| compound | space group | system | functional | remark | highest phonon wavenumber at q = 0 (without LO–TO splitting) [1/cm] | observed |
|---|---|---|---|---|---|---|
| Cs2TiF4Cl2 | C2/m | -0.8% biaxial strain in the (001) plane | DFT-PBEsol | without LO-TO splitting | 584 | - |
| Ta8AlGaGe2 | P422 | +2.4% biaxial strain in the (001) plane | DFT-PBEsol | without LO-TO splitting | 436 | - |
| WPt | Pmma | - | DFT-PBEsol | without LO-TO splitting | 186 | - |
| alpha-nitrogen | Pa-3 | at 1.5 gigapascals | rev-vdW-DF2 | without LO-TO splitting | 2333 | N2 (Pa-3) at ambient pressure: highest zone-centre phonon = 2328 cm⁻¹ (Raman) |
| SbSrTi | I4/mmm | - | hybrid DFT (HSE06) | without LO-TO splitting | 230 | - |
| F3KLi2 | Immm | (010) plane strained biaxially by +0.8% | PET-MAD-S 1.6 (machine-learned potential) | without LO-TO splitting | 470 | - |
| lime (calcia) | - | (110) plane strained biaxially by -2% | rigid-ion Morse (force field) | without LO-TO splitting | 460 | unstrained CaO (Fm-3m): highest zone-centre phonon = 295 cm⁻¹ (infrared dielectric response) |
| Al3B2GaSb6 | P3m1 | - | DFT (r2SCAN) | without LO-TO splitting | 571 | - |
| HfSe4Sr2 | Pbam | - | DFT-PBEsol | without LO-TO splitting | 210 | - |
| Au2Cu3 | R-3m | - | EAM (force field) | without LO-TO splitting | 308 | - |
| As5Ga6InSb2 | Imm2 | at 4.5 gigapascals | DFT-PBEsol | without LO-TO splitting | 277 | - |
| CoPdSi2 | Pmc21 | - | PET-OMat-S (machine-learned potential) | without LO-TO splitting | 406 | - |